| Formula | Space group | Case | experiment | Method | Remark | Result |
|---|---|---|---|---|---|---|
| orthorhombic V2C (divanadium carbide) | Pbcn | - | volume 10.99 Å³/atom (diffraction) | HSE06+D3 | - | average volume per atom 10.2 Å^3/atom |
| rhombohedral Ag5IO6 (silver orthoperiodate) | R-3c | - | band gap 1.4 eV (optical) | BLYP | - | theoretical bandgap 0.14 eV |
| wulfenite (PbMoO4) | I41/a | - | - | r2SCAN0 | - | theoretical minimum vertical gap between the valence and conduction bands 5.00 eV |
| orthorhombic CeNiC2 | Amm2 | - | a = 3.876, b = 4.548, c = 6.161 Å (orthorhombic CeNiC2 type, 300 K, neutron powder diffraction, on the paper's own axes) | HSE06+D3 | - | cell parameter a 3.809 Å; length of lattice vector b 4.491 Å; length of lattice vector c 6.044 Å |
| anglesite (PbSO4) | Pnma | - | - | optB86b-vdW | - | average volume per atom 13.3 Å^3/atom |
| monoclinic Tl2BiP2S7 | C2/c | cell and ions relaxed in r2SCAN+rVV10 | - | HSE06 with spin-orbit coupling | - | theoretical bandgap 2.20 eV |
| α-CdSO4 | Pmn21 | - | volume 12.12 Å³/atom (diffraction) | MACE-MPA-0 (a learned potential that was trained on PBE), at its own relaxed structure and not DFT's | - | average volume per atom 12.8 Å^3/atom |
| Sr-åkermanite (strontium magnesium disilicate) | P-421m | - | a = 8.01, c = 5.164 Å (powder X-ray diffraction) | r2SCAN | - | length of lattice vector c 5.159 Å |
| tetragonal La5Si3 | I4/mcm | - | - | r2SCAN | - | formation energy per atom -0.68 eV/atom |
| galena (PbS) | Fm-3m | - | highest zone-centre phonon 65 cm⁻¹ (at 300 K) | BLYP | negative for an imaginary frequency, so the structure is unstable in this method; without LO-TO splitting | highest-frequency Γ mode without LO–TO splitting -50 cm-1 |
| cotunnite-type SrH2 | Pnma | - | volume 14.93 Å³/atom (293 K, diffraction) | LAK | - | average volume per atom 15.2 Å^3/atom |
| spinel manganese ferrite | - | - | bulk modulus 185 GPa (spinel) | r2SCAN+U | - | incompressibility 172 GPa |
| monazite-type strontium selenate | - | - | - | PBE | - | theoretical bandgap 3.59 eV |
| InNbO4 | P2/c | - | - | PBE0 | - | G (polycrystalline average) 69.9 GPa; isotropic modulus of elasticity E 186 GPa; ν (polycrystalline) 0.334; elastic stiffness c11 277 GPa; elastic stiffness c12 152 GPa; elastic stiffness c13 158 GPa |
| γ-copper iodide | F-43m | - | volume 27.74 Å³/atom (diffraction) | PBE+D3 | - | average volume per atom 26.6 Å^3/atom |
| cubic Laves phase LaRh2 | - | - | volume 18.63 Å³/atom (diffraction) | r2SCAN | - | average volume per atom 18.6 Å^3/atom |